Calculated properties

Compound, Space group, Theory, Remark, Result, observed
gamma′-Fe4N, Pm-3m, revPBE, -, μ_spin(Fe) 3.01 Bohr magnetons, "ordered moment = 3 μB (for Fe, corner site, approximate)"
filled skutterudite PrFe4P12, -, rVV10, 4f moments left out, μ_spin(Fe) 0.00 Bohr magnetons, -
rhombohedral bismuth ferrite, -, PBE+U, -, μ_spin(Fe) 3.79 Bohr magnetons, "ordered moment = 3.75 μB (R3c, for Fe)"
full-Heusler Fe2MnSi, -, optB86b-vdW, -, μ_spin(Fe) 0.53 Bohr magnetons; μ_spin(Mn) 2.46 Bohr magnetons, "ordered moment = 2.3 μB (L2_1 full Heusler, for Mn, neutron diffraction)"
CuFeSe2 (copper iron selenide), No. 111, r²SCAN0, -, μ_spin(Fe) 3.79 Bohr magnetons, -
Fe2As, P4/nmm, PBE, -, μ_spin(Fe) 2.23 Bohr magnetons, "ordered moment = 1.28 μB (Cu2Sb type, for Fe, M(I) site)"
β-iron selenide, No. 129, r²SCAN+rVV10, -, μ_spin(Fe) 3.05 Bohr magnetons, -
L12 FePd3, Pm-3m, LAK, -, μ_spin(Fe) 3.66 Bohr magnetons; μ_spin(Pd) 0.37 Bohr magnetons, "ordered moment = 2.72 μB (Cu3Au type, for Fe, ordered state), ordered moment = 0.51 μB (Cu3Au type, for Pd, 300 K, neutron diffraction and magnetization)"
o-Fe7C3, No. 62, rVV10, -, μ_spin(Fe) 1.83 Bohr magnetons, -
orthorhombic yttrium orthoferrite, No. 62, r²SCAN+D4, -, μ_spin(Fe) 3.80 Bohr magnetons, -
pyrite iron disulfide, No. 205, PBEsol, -, μ_spin(Fe) 0.00 Bohr magnetons, -
FeGe2, I4/mcm, revPBE, -, μ_spin(Fe) 1.62 Bohr magnetons, "ordered moment = 1.2 μB (tetragonal Al2Cu type, for Fe)"
iron vanadium oxide (FeV2O4), No. 227, r²SCANh, -, μ_spin(Fe) 3.70 Bohr magnetons; μ_spin(V) 1.74 Bohr magnetons, "ordered moment = 0.85 μB (spinel, for V)"
isoferroplatinum (FePt3), -, LAK, -, μ_spin(Fe) 3.66 Bohr magnetons; μ_spin(Pt) 0.60 Bohr magnetons, "ordered moment = 3.3 μB (Cu3Au type, for Fe, atomically ordered, neutron diffraction)"
ferberite (iron tungstate), -, rVV10, -, μ_spin(Fe) 3.27 Bohr magnetons, "ordered moment = 4.75 μB (for Fe, at 30 K, by neutron diffraction, on a powder)"
szomolnokite (FeSO4·H2O), -, HSEsol, -, μ_spin(Fe) 3.46 Bohr magnetons, -
filled skutterudite LaFe4Sb12, -, HSEsol, -, μ_spin(Fe) 1.88 Bohr magnetons, -
schafarzikite (FeSb2O4), -, r²SCAN+U, -, μ_spin(Fe) 3.47 Bohr magnetons, "ordered moment = 3.8 μB (for Fe, 4.2 K)"
Fe-Mn-Ga compound Fe2MnGa, No. 225, B3LYP, -, μ_spin(Fe) 2.97 Bohr magnetons; μ_spin(Mn) 3.95 Bohr magnetons, -
β-iron disilicide, -, HSEsol, -, μ_spin(Fe) 0.00 Bohr magnetons, -
Fe3P, I-4, vdW-DF-cx, -, μ_spin(Fe) 2.12 Bohr magnetons, "ordered moment = 2.12 μB (for Fe, neutron diffraction)"
inverse Heusler Fe2CoSi, -, PBE+D3, -, μ_spin(Fe) 2.61 Bohr magnetons; μ_spin(Co) 1.06 Bohr magnetons, -
olivine lithium iron phosphate, -, BEEF-vdW, -, μ_spin(Fe) 3.36 Bohr magnetons, "ordered moment = 4.09 μB (olivine, orthorhombic, for Fe, quoted from earlier work)"
spinel CdFe2O4, Fd-3m, LAK, -, μ_spin(Fe) 3.99 Bohr magnetons, -
Fe3Al (triiron aluminide), No. 225, HSE06+D3, -, μ_spin(Fe) 3.07 Bohr magnetons, "ordered moment = 2.14 μB (D03, for Fe, the other Fe site, not Fe1)"
BaFeSi4O10, P4/ncc, r²SCAN+D4, -, μ_spin(Fe) 3.42 Bohr magnetons, -
hexagonal iron germanide, No. 191, r2SCAN, -, μ_spin(Fe) 2.35 Bohr magnetons, "ordered moment = 1.7 μB (for Fe, roughly)"
LuFeO3 orthoferrite, -, rev-vdW-DF2, -, μ_spin(Fe) 3.48 Bohr magnetons, "LuFeO3 (P63cm): ordered moment = 2.84 μB (for Fe, at 6 K, by neutron diffraction, on a bulk sol-gel sample)"
NaFeO2, Pna21, revTPSS, -, μ_spin(Fe) 3.33 Bohr magnetons, "ordered moment = 4.2 μB (β, for Fe, 290 K)"
NdFeO3, Pnma, LAK, 4f moments left out, μ_spin(Fe) 3.90 Bohr magnetons, "ordered moment = 4.6 μB (orthorhombic perovskite, for Fe, neutron diffraction)"
elpasolite cesium sodium iron chloride, -, AM05, -, μ_spin(Fe) 3.83 Bohr magnetons, "ordered moment = 3.4 μB (for Fe, 1.5 K, neutron powder diffraction)"
L12 Fe3Pt, -, optB88-vdW, -, μ_spin(Fe) 2.72 Bohr magnetons; μ_spin(Pt) 0.40 Bohr magnetons, "ordered moment = 2.7 μB (Cu3Au type, for Fe, 4.2 K, atomically ordered), ordered moment = 0.5 μB (ordered fcc, for Pt)"